Computed values

Formula, Space group, Case, Theory, Result, measured
orthorhombic bismuth niobate, -, "substitutional Cl on the O site (2-fold site), 1/32 substitution", GGA-PBE, theoretical largest energy gap near the Fermi level 2.818 eV; theoretical gap between the highest occupied and lowest unoccupied levels 0.075 eV, "BiNbO4 (Pnna): optical gap = 3.08 eV (at an unstated temperature, by diffuse reflectance, on a polycrystal)"
δ′-niobium nitride, P63/mmc, "(11-20) surface, d_slab = 9.0 Å", GGA-PBEsol, mean density of states in a window of roughly ±0.2 eV centred on EF 0.423 states/eV per atom, -
ordered Ge0.5Si0.5P, Cm, "(010) surface, d_slab = 8.6 Å", LDA, vacuum work function 5.00 eV, -
ordered NaTa0.5Nb0.5O3, R3, -, SevenNet-0 (machine-learned potential), volume per atom 12.4 Å³/atom, -